Q: What does DFT-PBEsol give for the lanthanum silver cadmium antimonide LaAgCdSb<sub>2</sub> (space group P3m1)?
A: The theoretical smallest direct gap is 0.589 eV.

Q: What does r2SCANh give for NaBiHf2O6 (space group R3) (+2% uniaxial strain along [11-20])?
A: The theoretical smallest direct gap is 4.426 eV.

Q: What does TASK give for Sr<sub>2</sub>ScSbO<sub>6</sub> (space group C2/m)?
A: The theoretical smallest direct gap is 4.970 eV.

Task: estimate the DFT-HSE06 result for SnGe3S4 (space group Pm) (+1.2% biaxial strain in the (001) plane).
Answer: theoretical smallest direct gap 1.960 eV
In the lab, Ge0.75Sn0.25S (Pnma) shows a smallest direct gap of 1.43 eV (nanostructure, diffuse reflectance).

Task: estimate the GLLB-SC result for chalcopyrite silver indium telluride.
Answer: theoretical smallest direct gap 0.660 eV
In experiments on it, the smallest direct gap is 1.12 eV (300 K, absorption).

Task: estimate the DFT (LDA) result for the cadmium bromide CdBr<sub>3</sub> (space group C2).
Answer: theoretical smallest direct gap 2.273 eV

Task: estimate the DFT-HSE06 result for the magnesium zinc gallium oxide MgZn<sub>2</sub>Ga<sub>2</sub>O<sub>6</sub> (space group R3m).
Answer: theoretical smallest direct gap 3.272 eV

Task: estimate the DFT-r2SCAN result for the barium technetium hydride Ba<sub>2</sub>TcH<sub>7</sub> (space group Cm).
Answer: theoretical smallest direct gap 2.009 eV

Q: What does DFT-r2SCAN give for BeMgSi<sub>2</sub>As<sub>4</sub> (space group I-42m) (in the unit cell of BeMgGe<sub>2</sub>As<sub>4</sub>)?
A: The theoretical smallest direct gap is 0.599 eV.

Task: estimate the DFT-HSE06 result for rutile-type zirconia.
Answer: theoretical smallest direct gap 5.159 eV
When ZrO2 (monoclinic, P21/c) is measured, the smallest direct gap is 5.3 eV (electron energy loss spectroscopy).

Task: estimate the DFT-HSE06 result for the magnesium lanthanum silver fluoride Mg<sub>2</sub>LaAgF<sub>8</sub> (space group I4/mmm).
Answer: theoretical smallest direct gap 5.120 eV

Task: estimate the DD-PBE0 result for K<sub>2</sub>PbGeBr<sub>6</sub> (space group R3) (at p = 3 GPa).
Answer: theoretical smallest direct gap 3.009 eV

Q: What does DFT-HSE06 give for the lanthanum lutetium sulfide La<sub>3</sub>LuS<sub>6</sub> (space group P3m1)?
A: The theoretical smallest direct gap is 3.157 eV and the hole mass (harmonic mean over directions) is 0.485 m_e.

Task: estimate the DFT-HSE06 result for SnGe<sub>5</sub>Si<sub>2</sub> (space group I-4).
Answer: theoretical smallest direct gap 0.979 eV

Task: estimate the DFT-HSE06 result for AgCuCdSiSe4 (space group I-4).
Answer: theoretical smallest direct gap 1.371 eV

Task: estimate the mBEEF result for the barium hafnium selenide Ba<sub>2</sub>HfSe<sub>4</sub> (space group I4/mmm) (under biaxial strain of +1% in the (001) plane).
Answer: theoretical smallest direct gap 1.128 eV

Task: estimate the HSE06+D3(BJ) result for AlGaSnI6 (space group R3).
Answer: theoretical smallest direct gap 2.853 eV

Task: estimate the DFT-r2SCAN result for the titanium tin oxide TiSnO<sub>4</sub> (space group Cmmm) (in the unit cell of HfSnO<sub>4</sub>).
Answer: theoretical smallest direct gap 1.810 eV

Q: What does DFT-HSE06 give for rock-salt magnesium oxide (under uniaxial strain of +1.5% in the [111] direction, other dimensions fixed)?
A: The theoretical smallest direct gap is 6.363 eV, the energy relative to the unstrained cell is 2.479 meV/atom and the uniaxial stress, positive in tension is 5.592 GPa.
When unstrained MgO (magnesia, Fm-3m) is measured, the band gap is 7.8 eV.

Q: What does AM05 give for the rubidium potassium aluminum fluoride RbKAlF<sub>5</sub> (space group Pmmm)?
A: The theoretical smallest direct gap is 6.652 eV.

Task: estimate the revPBE0 result for Cu2CdSnTe4 (space group I-42m) (+1.6% uniaxial strain along [001], other dimensions held).
Answer: theoretical smallest direct gap 1.326 eV, energy relative to the unstrained cell 1.450 meV/atom and uniaxial stress, positive in tension 0.930 GPa

Q: What does HSE06+D3 give for 1T-platinum disulfide (+1.5% shear, axes [1-100] and [0001])?
A: The theoretical smallest direct gap is 1.644 eV, the energy relative to the unstrained cell is 0.283 meV/atom and the shear stress is 0.325 GPa.

Q: What does HISS give for Cs2SeCl4Br2 (space group I4/mmm)?
A: The theoretical smallest direct gap is 3.609 eV, the hole mass (harmonic mean over directions) is 1.580 m_e, the shear modulus (Hill average) is 5.59 GPa, the Young's modulus (Hill average) is 14.03 GPa, the elastic constant C11 is 18.72 GPa and the elastic constant C12 is 4.81 GPa.

Q: What does DFT (LDA) give for Cu2GeCl6 (space group R-3) (on the lattice of Cu2SnCl6)?
A: The theoretical smallest direct gap is 0.610 eV.

Task: estimate the r2SCANh result for the rubidium silver rhodium fluoride RbAg<sub>2</sub>RhF<sub>6</sub> (space group R-3) (under biaxial strain of +1.6% in the (11-20) plane).
Answer: theoretical smallest direct gap 3.410 eV

Q: What does DFT-HSE06 give for BaCN2 (space group R-3m)?
A: The theoretical smallest direct gap is 5.092 eV.

Task: estimate the DD-r2SCANH result for thallium hexafluorophosphate (TlPF<sub>6</sub>) (space group R-3m) (ε<sub>biax</sub> = +1.6% in the (0001) plane, all other strains zero).
Answer: theoretical smallest direct gap 9.926 eV

Task: estimate the LDA+U result for La<sub>2</sub>Mn<sub>2</sub>O<sub>3</sub>Te<sub>2</sub> (space group I4/mmm) (under biaxial strain of -1.6% in the (100) plane).
Answer: theoretical smallest direct gap 1.468 eV

Task: estimate the DFT-r2SCAN result for magnesium selenide (MgSe) (space group Pmmn).
Answer: theoretical smallest direct gap 3.276 eV
Experimentally, MgSe (zinc blende, F-43m) has a band gap of 4.05 eV (300 K).

Q: What does DFT-PBEsol give for the sodium copper carbide NaCuC<sub>2</sub> (space group P4/mmm)?
A: The theoretical smallest direct gap is 0.956 eV.

Task: estimate the r2SCAN0+SOC result for the strontium magnesium sulfide Sr<sub>2</sub>MgS<sub>3</sub> (space group P-3m1).
Answer: theoretical smallest direct gap 5.176 eV

Q: What does DFT-HSE06 give for the scandium aluminum nitride Sc<sub>2</sub>AlN<sub>3</sub> (space group Immm)?
A: The theoretical smallest direct gap is 2.886 eV.